Computed values

Q: What does GGA-PBE give for a (0 0 1)-oriented surface of orthorhombic Fe2N (diiron nitride) [Pbcn, no. 60] (9.5 Å thin film)?
A: The density of states within about 0.2 eV of the Fermi level is 0.991 states/eV per atom, the spin polarisation near the Fermi level is -45.65 % and the largest spin moment on one atom is 2.320 μB.

Task: estimate the GGA-PBE result for a neutral single vacancy (Va_Si) in tetragonal Si (silicon) [I4_1/amd, no. 141] (+1% biaxial (001) strain, 32-atom supercell, elemental reference states).
Answer: formation energy 3.8 eV
Experimentally, Si (Fd-3m) has a vacancy formation energy of 3.6 eV (EPR).

Q: What does GGA-PBE give for a (11-20)-oriented surface of rhombohedral AgCuBr2 [R3m, no. 160] (4.2 Å thin film)?
A: The mean distance to the nearest neighbour is 2.451 Å, the distance between the film's outermost nuclei is 2.719 Å and the shortest distance between two atoms is 2.386 Å.

Task: estimate the HSE result for a neutral single vacancy (Va_C) in 3R graphite (carbon) (32 atoms/cell) (remark: doubtful: the moment doesn't fit the electron count, so bands are partly filled on this k-mesh).
Answer: calculated widest gap near the Fermi level 0.522 eV, calculated gap between filled and empty levels 0.000 eV, net spin moment of the cell 0.750 μB and largest spin moment on one atom 0.123 μB
As measured, undoped C (diamond, Fd-3m) has a band gap of 5.4 eV (298 K).

Q: What does GGA-PBEsol give for an Al-for-Mg substitution (Al_Mg) in MgO (magnesium oxide) (substitution level 1/27)?
A: The calculated widest gap near the Fermi level is 4.406 eV and the calculated gap between filled and empty levels is 0.000 eV.
Measurements on undoped MgO (rock-salt, Fm-3m) find a band gap of 7.8 eV (approximate).

Q: What does PBE+D3(BJ) give for a 2D sheet of rhombohedral Sn3SSe5 [R3, no. 146] (1 monolayer) (remark: doubtful)?
A: The electron affinity is 5.1 eV.

Task: estimate the HSE06@PBE result for a sheet of WMoSe4 [Pmma] (2 layers).
Answer: calculated band gap 1.6 eV
In the lab, Mo0.5W0.5Se2 (monolayer, P63/mmc) shows an optical gap of 1.57 eV (monolayer, 300 K, photoluminescence).

Task: estimate the PBE+D3 result for beta-silicon nitride [P6_3/m, no. 176].
Answer: calculated widest gap near the Fermi level 4.258 eV and calculated gap between filled and empty levels 4.258 eV
In experiments on Si3N4 (amorphous), the band gap is 5.0 eV (stoichiometric).

Task: estimate the GGA-PBEsol result for the (11-20) surface of InGaSb2 [P3m1] (4.5 Å film).
Answer: electron affinity 3.8 eV

Task: estimate the r²SCAN result for an As-for-S substitution (As_S) (next to 1 Pt and 2 Sn) in a sheet of SnPt2S6 (substitution level 1/18) (remark: doubtful).
Answer: electron affinity 5.9 eV

Task: estimate the r²SCAN result for orthorhombic B2Al2P3As [Amm2, no. 38].
Answer: volume 16 Å³/atom

Task: estimate the rSCAN result for neutral interstitial O (O_i) in B1 zirconium nitride (32 atoms/cell).
Answer: density of states within about 0.4 eV of the Fermi level 0.310 states/eV per atom

Task: estimate the PBEsol+D3(BJ) result for the (11-20) surface of Cd2SSe [P3m1] (8.6 Å film).
Answer: electron affinity 4.4 eV

Q: What does GGA-PBE give for D022 ZrAl3 [I4/mmm]?
A: The lattice constant a is 3.959 Å and the lattice constant c is 9.016 Å.

Q: What does GGA-PBEsol give for a slab model of the (010) surface of NiSi (nickel monosilicide) (thickness ≈ 8 Å, Pd substituted for the outermost Ni)?
A: The density of states within about 0.2 eV of the Fermi level is 0.247 states/eV per atom.

Q: What does TPSS give for Y4HfTi2SnO14 [C2/m]?
A: The formation energy is -3.3 eV/atom.

Task: estimate the DFT-LDA result for a 2D sheet of monoclinic ordered SnS0.5Se0.5 [P2_1/m, no. 11] (2-layer stack).
Answer: electron affinity 4.0 eV

Q: What does PET-MAD-S 1.6 (machine-learned potential) give for the (110) surface of VAl [P4/mmm] (11.3 Å film)?
A: The surface energy is 1.9 J/m2.

Task: estimate the SevenNet-0 (machine-learned potential) result for La2YLuO6 [P3m1].
Answer: volume 15 Å³/atom

Task: estimate the GGA-PBEsol result for a W-for-Ta substitution (W_Ta) in orthorhombic ordered Ta0.5Nb0.5P [Pmm2, no. 25] (substitution level 1/8).
Answer: lattice constant a 3.284 Å, lattice constant b 3.308 Å, lattice constant c 5.684 Å, mean distance from the doped site to its 6 nearest neighbours 2.491 Å and change in volume per atom -0.557 %

Task: estimate the GGA-PBE result for a (11-20)-oriented surface of trigonal In2GaSb3 [P3m1, no. 156] (6.8 Å thin film).
Answer: electron affinity 4.3 eV

Task: estimate the rVV10 result for a 2D sheet of monoclinic MnPSe3 (manganese phosphorus triselenide) [C2/m, no. 12] (2-layer stack) (remark: not the ground state).
Answer: cleavage energy 0.3 J/m2

Q: What does GGA-PBE give for a (0 1 0)-oriented surface of orthorhombic ordered W0.5Mo0.5 [Cmmm, no. 65] (9.0 Å thin film)?
A: The density of states within about 0.2 eV of the Fermi level is 0.854 states/eV per atom.

Task: estimate the PW91 result for YSi2 [P6/mmm].
Answer: density of states within about 0.4 eV of the Fermi level 0.522 states/eV per atom